First-principles data

Calculations on Co4 Fe1 Mn3 (Im-3m, no. 229) with DFT (LDA) yield a theoretical band gap of 0.00 eV. Calculations on RaCd2P2 (P-3m1) with DFT-HSE06 yield a theoretical band gap of 1.20 eV. With DFT-PBEsol, we obtain for Ag2 Al2 La1 (I4/mmm, no. 139) ((110) plane strained biaxially by +1.5%) a theoretical band gap of 0.00 eV. With DFT-r2SCAN, we obtain for Al3N2Sb (P3m1) a theoretical band gap of 0.00 eV. With DFT-HSE06, we obtain for Ga3BAs4 (R3m) a theoretical band gap of 0.67 eV. Calculations on C2 N4 Nb1 Ti5 (Amm2, no. 38) with DFT-PBEsol yield a theoretical band gap of 0.00 eV. With DFT-r2SCAN, we obtain for ordered W0.75Mo0.25S2 (Pmm2, no. 25) a theoretical band gap of 1.04 eV. As measured, W0.75Mo0.25S2 (alloy, P63/mmc) has an optical gap of 1.9 eV (1 layer, reflectance contrast at room temperature). With DD-RSH-CAM, we obtain for CsKGaCl5 (Imm2) a theoretical band gap of 7.35 eV. Calculations on Al1 Au1 Cu1 Zr1 (F-43m, no. 216) with HISS yield a theoretical band gap of 0.00 eV. With HSE03, we obtain for CoPt8 (I4/mmm) a theoretical band gap of 0.00 eV. Calculations on ordered Mg0.4Zn0.6S0.2Te0.8 (R3m, no. 160) with DFT-PBEsol yield a theoretical band gap of 1.17 eV. Calculations on HfZrNbN3 (P-6m2) with r²SCAN+SOC yield a theoretical band gap of 0.00 eV. Calculations on BaSrCa4La2Ni2 (I4/mmm) with DFT-PBEsol yield a theoretical band gap of 0.00 eV. With DFT-HSE06, we obtain for Ge3 La2 Rh4 Zn1 (P-4m2, no. 115) a theoretical band gap of 0.00 eV. Calculations on Au1 Ba2 P2 Pd1 (P-6m2, no. 187) with DFT-HSE06 yield a theoretical band gap of 0.00 eV. With DFT-HSE06, we obtain for Cu1 Hf1 Zn1 Zr1 (P4mm, no. 99) (in the unit cell of HfZrPdZn) a theoretical band gap of 0.00 eV.